Computed values

At the GGA-PBEsol level, CrFe3Te4 (space group P-43m) (-3% biaxial strain in the (001) plane) shows a calculated E_g of 0.0 eV.
At the GGA-PBEsol level, GaAl3B2N6 (space group P3m1) (at 2.5 GPa) shows a hole effective mass m_h* harmonically averaged over directions of 0.834 mₑ.
At the GGA-PBEsol level, Y2Si2O7 (space group P21/m) (-1% biaxial strain in the (001) plane) (remark: doubtful) shows a hole effective mass m_h* harmonically averaged over directions of 4.211 mₑ.
According to TM, Fe11Si (space group Cmmm) (remark: doubtful: the result may owe much to the strain of another method's geometry) has a net spin moment of 2.1 μB per atom.
According to HISS, AgMnTiTe4 (space group Imma) has a net spin moment of 0.0 μB per atom.
According to r²SCAN, Sr2HfO4 (space group I4/mmm) (at 15 GPa) has a V/N of 14 Å3/atom.
At the GGA-PBEsol level, RhCo3Ag3Cu (space group P-4m2) shows a unit-cell edge length a of 3.830 Å, a unit-cell edge length c of 7.265 Å, a density ρ of 10.39 g/cm³, an average nearest-neighbor distance of 2.590 Å, a minimum first-shell distance around Rh of 2.708 Å and a distance from rhodium to the furthest atom in its first coordination sphere of 2.737 Å.
At the GGA-PBEsol level, Cr4AgZnTe8 (space group F-43m) (remark: without LO-TO splitting) shows a highest-frequency Γ mode without LO–TO splitting of 256 cm^-1.
At the GGA-PBEsol level, Zn2HfSiO6 (space group R3) shows an E_f of -2.4 eV atom⁻¹.
At the GGA-PBEsol level, Sr3NiN3 (space group Cmcm) shows a net spin moment of 0.0 μB per atom.
According to r²SCAN, Sc4CSeS2 (space group Cmme) has a V/N of 17 Å3/atom.
According to PBE0-1/3, stannite Cu2ZnGeSe4 (space group I-42m) has a V/N of 22 Å3/atom. Experiment gives it a volume of 21.73 Å³/atom (diffraction).
According to DFT-LDA, Mg2Cd3S3Te2 (space group R3m) (remark: doubtful: it includes the strain energy of another functional's geometry) has an E_f of -0.7 eV atom⁻¹.
According to LDA (VWN), CoCu2 (space group I4/mmm) has a density of states within about 0.2 eV of the Fermi energy of 0.892 states/eV per atom, a Fermi velocity averaged over the Fermi surface of 3.331 10⁵ m/s, a DOS spin polarization near E_F of -58.96 % and a largest single-site spin moment (m_max) of 1.519 Bohr magnetons.
According to r²SCAN, MgVN2 (space group P63/mmc) (on the lattice of MgMoN2) has an average nearest-neighbor distance of 2.107 Å and an average nearest-neighbor distance at the 6-coordinate V site of 2.079 Å.
According to r²SCAN, Sn3Pb3C4Ge2 (space group Pmm2) has a density ρ of 7.624 g/cm³, an average nearest-neighbor distance of 2.357 Å, a unit-cell edge length a of 3.849 Å, a b-axis length of 3.937 Å, a unit-cell edge length c of 16.83 Å and a mean first-shell distance at the Pb site of 2.345 Å.
According to optB88-vdW, SiCl3 (space group R-3) (under biaxial strain of -2.4% in the (0001) plane) has a calculated E_g of 4.9 eV.
According to r²SCAN, La2SSe2 (space group C2/m) has an average nearest-neighbor distance at the 6-coordinate La site of 2.992 Å.
According to r²SCAN, In4GaAlN6 (space group P3) has an electron band mass of 0.10 mₑ.
According to rVV10, C4H10N2O4 (space group P2_12_12_1) (under biaxial strain of -1% in the (001) plane) has a V/N of 8 Å3/atom. Measurements on unstrained C4H10N2O4 (P212121) find a volume of 8.11 Å³/atom (diffraction).
At the HSE06+D3(BJ) level, C6H4N2S4 (space group P2_1/c) shows a calculated E_g of 0.5 eV.
According to TM, RhPt6Ag3 (space group P3m1) has a net spin moment of 0.1 μB per atom.
According to PBEsol+SOC, Pd9NiAg2 (space group P4/mmm) (remark: doubtful: the k-mesh, or the interpolation on it, may be too coarse) has a net spin moment of 0.1 μB per atom.
According to r²SCAN, AgLuS2 (space group R-3m) (remark: doubtful) has an electron band mass of 0.97 mₑ.
According to BLYP, NaBiPb2O6 (space group P4mm) (remark: doubtful) has a hole effective mass m_h* harmonically averaged over directions of 1.615 mₑ.
At the r²SCAN+rVV10 level, C10H22MnN4O16P4 (space group P-1) (at 7.5 GPa) shows a distance from phosphorus to the furthest atom in its first coordination sphere of 1.572 Å and a (V − V_0)/V_0 of -16.58 %.
According to r²SCAN, URuSn5 (space group P4/mmm) has an E_f of -0.2 eV atom⁻¹.
At the r²SCAN+rVV10 level, NbMoTe4 (space group P-3m1) shows a density ρ of 7.289 g/cm³, an average nearest-neighbor distance of 2.763 Å, a unit-cell edge length a of 3.617 Å, a unit-cell edge length c of 28.12 Å and an average nearest-neighbor distance at the 3-coordinate Te site of 2.763 Å.
According to r²SCAN, NiAs-type ScTe (space group P63/mmc) (-0.5% biaxial strain in the (10-10) plane) has a unit-cell edge length c of 6.896 Å, a density ρ of 5.593 g/cm³, an average nearest-neighbor distance of 2.946 Å, a minimum first-shell distance around Te of 2.946 Å, a distance from tellurium to the furthest atom in its first coordination sphere of 2.952 Å and a lattice strain Δd/d_0 of the (10-10) planes of 0.498 %. In the lab, unstrained ScTe (NiAs type, P63/mmc) shows a = 4.12, c = 6.748 Å. In the lab, unstrained ScTe (hexagonal, P63/mmc) shows a density of 5.65 g/cm³ (298 K).
According to MACE-MPA-0 (machine-learned potential), MgCdZn4P4 (space group C2/m) has a V/N of 19 Å3/atom.
According to LDA (VWN), Fe2AlSi (space group P4/mmm) has a density of states within about 0.2 eV of the Fermi energy of 0.884 states/eV per atom and a Fermi velocity averaged over the Fermi surface of 2.789 10⁵ m/s.
At the GGA-PBEsol level, CaBi3Fe3TiO12 (space group R3) (at the lattice parameters of SrBi3Fe3TiO12) shows a density of states within about 0.4 eV of the Fermi energy of 0.327 states/eV per atom, a DOS spin polarization near E_F of -94.19 % and a largest single-site spin moment (m_max) of 3.637 Bohr magnetons.